Simulation summary

[PET-OMat-S (machine-learned potential)] NiCdGa4Bi4 [No. 21], 4.5 GPa: atomic volume = 23.5 Å³/atom
[DFT-PBE] W4Mo [No. 12]: atomic volume = 16.0 Å³/atom
[WC] PdNiB [Pmn21]: atomic volume = 11.1 Å³/atom
[DFT-PBEsol] MgInTe2I [No. 10]: atomic volume = 32.1 Å³/atom
[DFT-PBE] Ta4NiSi [P4/mcc]: atomic volume = 16.0 Å³/atom
[DFT (LDA)] rock-salt KBr [Fm-3m], at 3 GPa: atomic volume = 28.8 Å³/atom; vs experimental value: KBr (Fm-3m) at ambient pressure: volume = 35.69 Å³/atom (diffraction)
[DFT (LDA)] SnVS3Se [P3m1], at 6 GPa: atomic volume = 17.3 Å³/atom
[DFT-PBE] alpha-silicon nitride [No. 159], uniaxial strain ∥ [0001]: -1.2%: atomic volume = 10.6 Å³/atom; vs experimental value: unstrained Si3N4 (P31c): volume = 10.49 Å³/atom (diffraction)